Simulation summary

When Tl<sub>4</sub>CdHgSe<sub>4</sub> (P2/m, no. 10) is calculated with N12, the calculated E<sub>g</sub> is 0.70 eV.

When the (1 0 0) face of Pt<sub>2</sub>CuGa (I4/mmm, no. 139) (6.0 Å film) is calculated with DFT-LDA, the calculated E<sub>g</sub> is 0.00 eV.

We ran HSE03 on the (1 0 1) face of Pb<sub>2</sub>SSe (P4/nmm, no. 129) (12.3 Å film) and found that its calculated E<sub>g</sub> is 1.13 eV. In experiments on bulk PbS0.5Se0.5 (alloy, Fm-3m), the band gap is 0.33 eV (300 K).

We ran r²SCAN on the (1 1 0) face of LaYAg<sub>2</sub> (Fm-3m, no. 225) (5.2 Å film) and found that its calculated E<sub>g</sub> is 0.00 eV.